First-principles data

| formula | space group | system | functional | result | lab value |
|---|---|---|---|---|---|
| LiLaGdTe3 | Cmcm | - | DFT-PBE | calculated band gap 0.00 eV | - |
| barium sulfate | Fm-3m, #225 | - | DFT-HSE06 | calculated band gap 4.98 eV | - |
| BaSbCl | Pnma, #62 | - | DFT-PBE | density 4.99 g/cm³; energy above competing phases 3 meV/atom; cohesive energy 3.69 eV/atom; states at Fermi level 0.01 per eV per atom | - |
| TlRbO | C2/m, #12 | - | DFT-PBE | net moment 0.00 μB/atom | - |
| defect chalcopyrite CdGa2Te4 | I-4 | - | HSEsol | energy of formation -0.46 eV/atom | - |
| Hg3O(SO4) | Cm | no spin | DFT-r2SCAN | calculated least direct gap 2.49 eV | - |
| AuBaP | P6_3/mmc, #194 | - | DFT-r2SCAN | volume 25.8 Å³/atom | - |
| Na2UO4 | Cmmm | - | DFT-r2SCAN | calculated least direct gap 2.28 eV | - |
| KIO2F2 | Pca21 | - | PBE0 | net moment 0.00 μB/atom | - |
| MnCo3 | Pmmn | - | DFT-r2SCAN | volume 11.6 Å³/atom | - |
| baddeleyite-type TiO2 | P21/c | - | r2SCANh | volume 9.6 Å³/atom | volume 8.68 Å³/atom (diffraction) |
| IrNi3Ge3Sb | Pm, #6 | - | DFT-r2SCAN | shear modulus 58 GPa; Young's modulus 153 GPa | - |
| CuLaBaTlO5 | Aem2, #39 | - | DFT-r2SCAN | volume 14.9 Å³/atom | - |
| NiBa2H5 | I4mm, #107 | - | DFT-r2SCAN | largest atomic moment 0.73 μB; magnetisation 0.00 T; lead of parallel spins over the best other order -42 meV per magnetic atom | - |
| zirconium monobromide | Pnma, #62 | - | DFT-PBE | volume 22.7 Å³/atom | ZrBr (R-3m): volume 24.86 Å³/atom (diffraction) |
| Fe2OF4 | I-42m | - | r2SCAN+U | largest atomic moment 3.75 μB; magnetisation 0.00 T; lead of parallel spins over the best other order -270 meV per magnetic atom | - |
| Ti2Ni2InSb | P-4m2 | - | DFT-PBE | net moment 0.00 μB/atom | - |
| tetraphosphorus hexaoxide | Fd-3m, #227 | - | r2SCAN+D4 | calculated band gap 4.50 eV | - |
| Ir2Mn6N | I4/mmm, #139 | - | DFT-r2SCAN | volume 12.8 Å³/atom | - |
| palladium chloride | Immm, #71 | - | DFT-PBE | net moment 0.00 μB/atom | - |
| AlSb2Te2Cl4 | P-1, #2 | - | r2SCAN+rVV10 | volume 30.6 Å³/atom | - |
| RuKO3 | R-3, #148 | - | DFT-PBE | magnetisation μ0M in PBE 0.00 T | - |
| Li3BN2 | C2/m | - | DFT-HSE06 | calculated least direct gap 5.08 eV | - |
| KTcO5As | C2/c, #15 | - | DFT-r2SCAN | volume 13.3 Å³/atom | - |